{"formula": "tetragonal BePbS2", "sg": "#123", "xc": "WC", "electronic density of states near the Fermi level (within about 0.2 eV) [states/eV per atom]": 0.181, "⟨v_F⟩ [10⁵ m/s]": 7.091}
{"formula": "trigonal magnesium phosphide (Mg3P2)", "sg": "#164", "xc": "r2SCAN", "frequency of the lowest Γ-point optical mode (negative values denote imaginary frequencies) [cm-1]": 149.3}
{"formula": "orthorhombic W2TeO9", "sg": "#65", "case": "+1.5% shear deformation between [001] and [010]", "xc": "PBE", "E_strained − E_unstrained [meV/atom]": 0.644, "shearing stress [GPa]": 0.906}
{"formula": "Ge7Si3", "sg": "R3m", "xc": "GFN1-xTB (tight binding)", "remark": "without LO-TO splitting", "maximum zone-center phonon frequency (no LO-TO splitting) [cm-1]": 376}
{"formula": "BiAsSe2Te", "case": "sheet, +2% biaxial strain in its plane", "xc": "TPSS", "remark": "doubtful", "E_vac − E_VBM [eV]": 5.99}
{"formula": "monoclinic Sn4SiGe3", "sg": "#8", "case": "+3% biaxial strain in (001), no Poisson relaxation", "xc": "PBEsol", "⟨d_NN⟩ [Å]": 2.606, "shortest Si–X distance (X in the first shell) [Å]": 2.516, "longest center-to-vertex distance in the Si coordination polyhedron [Å]": 2.667}
{"formula": "aluminum nitride (AlN)", "case": "uniaxially strained by +2% along [11-20]", "xc": "PBEsol", "harmonic average of the effective mass of holes over crystal directions [m_e]": 0.650, "E_strained − E_unstrained [meV/atom]": 3.918, "uniaxial normal stress (compression negative) [GPa]": 6.024}
{"formula": "WSSe", "case": "two-dimensional structure, isotropic in-plane strain of -0.75%", "xc": "Stillinger-Weber (force field)", "frequency of the lowest Γ-point optical mode (negative values denote imaginary frequencies) [cm-1]": 201.6}
{"formula": "tetragonal KLaSn2O6", "sg": "#123", "case": "(001)-plane biaxial strain: +1%", "xc": "SevenNet-l3i5 (machine-learned potential)", "E_strained − E_unstrained [meV/atom]": 2.448, "average in-plane stress (tensile positive) [GPa]": 2.797}
{"formula": "rhombohedral octalithium stannate (Li8SnO6)", "sg": "#148", "xc": "TASK", "remark": "doubtful", "harmonic average of the effective mass of holes over crystal directions [m_e]": 2.219}
{"formula": "orthorhombic YSc2In2N5", "sg": "#44", "xc": "LDA", "CBM effective mass [m_e]": 0.26}
{"formula": "orthorhombic Cs2MnS2", "sg": "#72", "xc": "revPBE", "max. atomic spin moment m_s [μ_B]": 4.411}
{"formula": "purple plague (AuAl2)", "case": "uniaxially strained by +1.5% along [001]", "xc": "PBE", "electronic density of states near the Fermi level (within about 0.2 eV) [states/eV per atom]": 0.308, "⟨v_F⟩ [10⁵ m/s]": 10.81, "E_strained − E_unstrained [meV/atom]": 0.896, "uniaxial normal stress (compression negative) [GPa]": 1.006}
{"formula": "LiAlTi2O6", "sg": "Pmm2", "xc": "PBE", "cell volume per atom [A^3/atom]": 13.3}
{"formula": "rhombohedral IrCo", "sg": "#166", "case": "uniaxially strained by +3.6% along [11-20]", "xc": "PET-OMat-S (machine-learned potential)", "cell volume per atom [A^3/atom]": 13.2}
{"formula": "rhombohedral In2Ga2SbAs3", "sg": "#160", "xc": "r2SCAN", "ΔH_f [eV per atom]": -0.31}
{"formula": "LaB6", "sg": "Pm-3m", "case": "-2% biaxial strain in the (111) plane", "xc": "PET-MAD-S 1.6 (machine-learned potential)", "cell volume per atom [A^3/atom]": 10.1, "experiment": "unstrained LaB6 (Pm-3m): volume = 10.26 Å³/atom (diffraction)"}
{"formula": "tetragonal Fe2Co2MnNi", "sg": "#123", "case": "lattice fixed to that of Fe2Co2PtNi", "xc": "PBEsol", "electronic density of states near the Fermi level (within about 0.2 eV) [states/eV per atom]": 0.929, "spin polarisation near the Fermi level [%]": -58.76, "max. atomic spin moment m_s [μ_B]": 3.255}
{"formula": "Fe2PtPd", "sg": "P4/mmm", "xc": "r2SCAN", "total magnetic moment per atom [μB/atom]": 1.74}
{"formula": "SnSiO4", "sg": "Cmmm", "case": "-1.5% biaxial strain in the (001) plane", "xc": "PBEsol", "cell volume per atom [A^3/atom]": 9.8}
{"formula": "tetragonal Cd2ZnTe3", "sg": "#119", "case": "(001)-plane biaxial strain: -2%", "xc": "PBE", "cell volume per atom [A^3/atom]": 33.0}
{"formula": "cubic ZrNi3", "sg": "#221", "xc": "PBEsol", "longitudinal wave velocity of the polycrystalline aggregate [km s⁻¹]": 5.722, "shear sound speed (polycrystalline) [km s⁻¹]": 2.864, "θ_D from elastic constants [K]": 410.8}
{"formula": "trigonal Cd4Se3Te", "sg": "#156", "case": "uniaxially strained by +1.5% along [0001]", "xc": "PBEsol", "E_strained − E_unstrained [meV/atom]": 1.129, "uniaxial normal stress (compression negative) [GPa]": 0.803}
{"formula": "orthorhombic MgAgP", "sg": "#62", "case": "(001)-plane biaxial strain: +3%", "xc": "revPBE+D3", "cell volume per atom [A^3/atom]": 18.2}